GaAl2Sb3 (space group P3m1) by DFT (PBEsol) (remark: without LO-TO splitting) => top zone-centre optical mode 322 cm⁻¹
Hf3Nb3C5 (space group Cm) by DFT (PBE) => E_f -0.85 eV per atom
La2ScGaO6 (space group P4/mmm) by MACE-MPA-0 (machine-learned potential) => V/N 12.7 Å³/atom
In2GaAlO6 (space group Cm), -1% biaxial strain in the (001) plane by DFT (LDA) => calculated lowest direct bandgap 1.939 eV
SnBiSbSe4 (space group R3m) by rSCAN (remark: doubtful: it includes the strain energy of another functional's geometry) => E_f -0.35 eV per atom
A15 Ta3Ge (space group Pm-3n) by DFT (PBEsol) => E_f -0.20 eV per atom
BaSr2Sb2 (space group Cmc2_1) by PET-OMat-S (machine-learned potential) => V/N 41.5 Å³/atom
chalcopyrite silver indium diselenide, (001) in-plane biaxial strain of -2% by DFT (PBEsol) => calculated energy band gap 0.00 eV [lab value: unstrained AgInSe2 (chalcopyrite, I-42d): band gap 1.25 eV]
beta-tetrabromosilane, at 0.5 GPa by r²SCAN+D3(BJ) => electron effective mass 0.71 m_e
BiAlO3 (space group Pmm2) by DFT (PBEsol) => calculated energy band gap 0.00 eV
CaCo2Ge2 (space group I4/mmm) by DFT (PBE) => calculated energy band gap 0.00 eV
ordered Cd0.2Zn0.8S0.8Se0.2 (space group R3m), +1.5% (0001) biaxial strain, out-of-plane dimension fixed by PET-MAD-S 1.6 (machine-learned potential) => elastic strain energy 4.663 meV atom⁻¹, mean in-plane normal stress in the tension-positive convention 2.235 GPa
ordered Sb2S1.5Te1.5 (space group C2/m), (100) in-plane biaxial strain of -1.5% by PBE+D3(BJ) => V/N 27.8 Å³/atom
TiSiC2 (space group P3m1), (0001) in-plane biaxial strain of +1% by DFT (PBEsol) => lowest optical phonon frequency at Γ (imaginary shown as negative) 102.3 cm⁻¹, ε∞ (isotropic average) 12.81, long-wavelength index of refraction (isotropic average) 3.579
B3As2Sb (space group P3m1), under uniaxial strain of -2.4% in the [0001] direction, other dimensions fixed by DFT (PBEsol) => static relative permittivity 10.8
Sc5In2GaN8 (space group Cm) by DFT (PBEsol) => electron effective mass 0.42 m_e
Ba2ZrPbO6 (space group Fm-3m), (001) in-plane biaxial strain of -1% by DFT (PBE) => elastic strain energy 2.756 meV atom⁻¹, mean in-plane normal stress in the tension-positive convention -2.742 GPa
CdI2-type hafnium disulphide by MACE-MPA-0+D3(BJ) (machine-learned potential) => V/N 21.6 Å³/atom
Cr2Mn2C (space group P4/mmm) by PET-OMat-S (machine-learned potential) => E_f 0.06 eV per atom
Ba2RuTaO6 (space group Fm-3m) by DFT (r2SCAN) => electronic DOS in a window of about ±0.2 eV centered on the Fermi energy 0.320 states/eV per atom, electron spin polarization in an energy window around EF -99.77 %, max. atomic spin moment ms 0.786 μ_B
CaSrHf2O6 (space group P4/mmm) by revTPSS (remark: doubtful: it includes the strain energy of another functional's geometry) => E_f -3.33 eV per atom
ordered In0.5Ga0.5S (space group P3m1), same cell size and shape as InGaSe2 by HSE06@PBE => calculated energy band gap 1.28 eV
L12 lanthanum tristannide (space group Pm-3m) by PET-OMat-S (machine-learned potential) => V/N 27.9 Å³/atom [lab value: volume 27.17 Å³/atom (diffraction)]
WReS4 (space group P-6m2) by DFT (PBEsol) => electronic DOS in a window of about ±0.2 eV centered on the Fermi energy 0.582 states/eV per atom